{"formula": "yttrium aluminum nitride (YAlN₂)", "sg": "I4₁/amd", "xc": "PBE", "calculated Eg^dir [eV]": 1.157}
{"formula": "InGaAlP3", "sg": "Cm", "case": "-1% uniaxial strain along [010]", "xc": "PBE0@PBE", "calculated Eg^dir [eV]": 3.002}
{"formula": "sodium lithium copper selenide (NaLiCu₂Se₂)", "sg": "P4mm", "xc": "GW (G0W0 from PBE)", "calculated Eg^dir [eV]": 0.858}
{"formula": "indium monosulfide (InS)", "sg": "Pnnm", "xc": "r2SCAN", "calculated Eg^dir [eV]": 2.118, "measured": "smallest direct gap 2.44 eV (single crystal, 300 K, optical measurements)"}
{"formula": "magnesium zinc oxide (MgZn₂O₃)", "sg": "P3m1", "case": "under biaxial strain of +3% in the (0001) plane, other dimensions fixed", "xc": "HSE06@PBE", "calculated Eg^dir [eV]": 2.818, "measured": "MgZn2O3 (alloy, P63mc): band gap 3.99 eV (film, optical transmission)"}
{"formula": "beta-silicon carbide", "case": "+1% biaxial strain parallel to (001)", "xc": "GW (G0W0 from LDA)", "calculated Eg^dir [eV]": 5.634, "measured": "unstrained SiC (3C, F-43m): smallest direct gap 6.0 eV (298 K)"}
{"formula": "magnesium cadmium oxide (MgCd₂O₃)", "sg": "P3̄m1", "case": "+1% biaxial strain parallel to (0001)", "xc": "HSE06@PBE", "calculated Eg^dir [eV]": 1.853}
{"formula": "zincblende SiGe", "case": "pressurized to 4 GPa", "xc": "GW (G0W0 from PBE)", "calculated Eg^dir [eV]": 3.174}
{"formula": "silver yttrium oxide (AgYO₂)", "sg": "P6₃/mmc", "case": "under biaxial strain of -1.5% in the (112̄0) plane, other dimensions fixed", "xc": "LDA", "calculated Eg^dir [eV]": 2.987}
{"formula": "Cd4SeTe3", "sg": "P3m1", "case": "-2% biaxial strain in the (0001) plane", "xc": "GLLB-SC", "calculated Eg^dir [eV]": 0.825}
{"formula": "strontium titanium zirconium oxide (Sr₂TiZrO₆)", "sg": "P4/mmm", "case": "pressurized to 1.5 GPa", "xc": "PBE", "calculated Eg^dir [eV]": 2.120}
{"formula": "HfSn3O8", "sg": "I-42m", "xc": "HSE06", "calculated Eg^dir [eV]": 3.523}
{"formula": "NaCl-type tin selenide", "xc": "GW (G0W0 from PBEsol)", "remark": "doubtful: the step to a band edge, which was taken from another method's bands, may not hold here", "calculated Eg^dir [eV]": 0.191, "measured": "SnSe (orthorhombic, Pnma): smallest direct gap 1.2 eV (300 K)"}
{"formula": "LiBiF6", "sg": "R-3", "xc": "optB88-vdW", "calculated Eg^dir [eV]": 2.050}
{"formula": "cubic SrTiO3", "sg": "Pm-3m", "case": "on the lattice of BaTiO3", "xc": "HSE06", "calculated Eg^dir [eV]": 3.476, "measured": "unstrained SrTiO3 (perovskite, Pm-3m): smallest direct gap 3.75 eV (ellipsometry)"}
{"formula": "CuAu-ordered InGaP₂", "case": "+0.75% uniaxial strain parallel to [110]", "xc": "HSE06@PBE", "calculated Eg^dir [eV]": 1.712, "measured": "unstrained Ga0.5In0.5P (alloy, F-43m): band gap 1.9 eV (298 K, direct, random alloy (disordered Ga/In))"}